Simulation summary

crystal, space group, system, theory, result, observed
AlB5N5P, Cm, +0.75% shear strain between [100] and [010], PBE+D3(BJ), mean nearest-neighbour distance 1.519 angstrom; min. N–1NN distance 1.431 angstrom; largest N–ligand distance in the first coordination shell 1.475 angstrom, -
tetragonal perovskite BaTiO3, -, +2% uniaxial strain along [100], SevenNet-l3i5 (machine-learned potential), mean atomic volume 13.5 A^3/atom, unstrained BaTiO3 (P4mm): volume 12.86 Å³/atom (diffraction)